DFT results

tetragonal calcium hafnium oxide (Ca2HfO4) (#139) by r²SCAN => average volume per atom 14.1 Å³ per atom
cubic rubidium lead rhodium fluoride (RbPbRhF6) (#216) by PBEsol+DMFT => maximum PM-phase persistent d-shell moment 0.016 μ_B, largest unscreened (instantaneous) d-shell local moment 0.814 μ_B
delta-Sb2Te by HSE06+D3(BJ) => average volume per atom 29.6 Å³ per atom
tetragonal cobalt platinum nickel silicide (CoPt2Ni3Si6) (#99) by LDA => DOS within ~0.4 eV of EF 0.292 states/eV per atom
orthorhombic hafnium sulfide (HfS2) (#29) by r²SCAN => theoretical direct band gap 1.769 eV
monoclinic Ta6FeC3S6 (#12) by MACE-MPA-0 (machine-learned potential) => K0 154 GPa
monoclinic ordered Ba0.5Sr0.5O2 (#12), external pressure of 12 GPa by HSE06 => electron effective mass m* 0.54 m₀
trigonal HfTaSi2C4 (#156) by LDA (VWN) => DOS within ~0.2 eV of EF 0.368 states/eV per atom
rhombohedral cesium copper fluoride (CsCuF6) (#148) by r²SCAN => theoretical direct band gap 1.365 eV
rhombohedral lanthanum iron oxide (LaFeO3) (#167), parallel spin alignment by WC => net magnetic moment μ 0.65 μB/atom [experimental value: LaFeO3 (orthorhombic perovskite, Pnma): saturation moment per atom 0.0088 μB (single crystal, in a saturating field, weak ferromagnetic moment of canted antiferromagnet, bulk)]
tetragonal CuIn3Sb2Te2 (#115) by PET-OMAD-S (machine-learned potential) => average volume per atom 32.1 Å³ per atom
C4H7BrINTe2 (Cc) by r2SCAN+D4 => electron effective mass m* 2.22 m₀
monoclinic ordered Al0.75Ga0.25O (#5), ε_biax = -1% in the (001) plane by LDA (remark: doubtful) => reciprocal of the direction-averaged inverse hole effective mass 1.100 m₀
In2Ga3P4Sb (Cm), -2.4% uniaxial strain along [010] by r²SCAN => reciprocal of the direction-averaged inverse hole effective mass 0.168 m₀, E_strain 4.971 meV atom⁻¹, uniaxial stress σ (positive in tension) -2.768 GPa
monoclinic niobium vanadium nitride (Nb3VN5) (#8) by LDA => DOS within ~0.2 eV of EF 0.328 states/eV per atom
AgAlS2 (P-4m2) by LDA (remark: doubtful: it includes the strain energy of another functional's geometry) => ΔE vs. I-42d order 32.10 meV atom⁻¹
rhombohedral NaLiGeTeO6 (#146), ε_biax = +1% in the (0001) plane by evGW0@r2SCAN => theoretical direct band gap 6.591 eV
monoclinic C13H10P4O5 (#5) by TASK => theoretical band gap 2.54 eV
hexagonal manganese mercury gallium carbide (Mn4HgGaC2) (#187) by LDA (remark: doubtful: it includes the strain energy of another functional's geometry) => formation energy from the elements 0.01 eV atom⁻¹
rhombohedral Mo-Rh-Cu compound Mo3Rh2Cu3 (#155) by HSE06 => DOS within ~0.2 eV of EF 0.552 states/eV per atom, Voigt–Reuss–Hill shear modulus 81.30 GPa, VRH-averaged elastic modulus E 217.0 GPa, elastic constant C11 336.1 GPa, elastic constant C12 147.3 GPa, elastic constant C13 165.1 GPa
rhombohedral Hf4Te3SeH4I4 (#160) by HSE06 => theoretical direct band gap 2.632 eV
LiBa2AgP2 (P-6m2) by SOGGA11 => elastic constant C13 17.26 GPa, elastic constant C33 56.76 GPa, elastic constant C44 25.96 GPa, Poisson's ratio (Voigt–Reuss–Hill average) 0.204, polycrystalline longitudinal sound velocity 3.999 km s⁻¹, transverse elastic wave velocity in the polycrystal 2.438 km s⁻¹
tetragonal Sc-Ru-Co compound ScRu2Co (#123) by vdW-DF2 => theoretical band gap 0.00 eV
α′-Ag3In (#221), uniaxial strain ∥ [110]: +1.2% by SevenNet-l3i5 (machine-learned potential) => E_strain 0.182 meV atom⁻¹, uniaxial stress σ (positive in tension) 0.251 GPa
orthorhombic Nb-Cu-Al compound NbCu3Al (#63), uniaxial strain ∥ [001]: +1.5% by mBEEF => theoretical band gap 0.00 eV
cubic La-Li-Bi compound La3Li3Bi4 (#220) by MACE-MPA-0 (machine-learned potential) => average volume per atom 27.0 Å³ per atom
monoclinic Y4Te3S4 (#12) by M06-HF => theoretical band gap 7.05 eV
tetragonal thorium iron silicide (ThFe2Si2) (#139) by r²SCAN => cell length a 4.033 Å, lattice constant c 9.565 Å, D_calc 8.538 g/cm³, average nearest-neighbor distance ⟨dNN⟩ 2.443 Å, shortest Fe–neighbor distance in the first coordination shell 2.272 Å, longest Fe–X distance (X = first-shell neighbor) 2.272 Å [experimental value: a = 4.038, c = 9.82 Å (diffraction)]
SbRuO3 (Pm-3m) by BEEF-vdW (remark: without LO-TO splitting) => highest optical phonon frequency at Γ 503 1/cm
tetragonal yttrium scandium aluminum nitride (YScAl2N4) (#119) by SCAN => reciprocal of the direction-averaged inverse hole effective mass 0.446 m₀
rhombohedral hafnium vanadium chromium carbide (HfV2CrC4) (#160) by PBEsol+DMFT => theoretical band gap 0.00 eV
Al5As4Sb (I-4) by MS2 => theoretical direct band gap 2.065 eV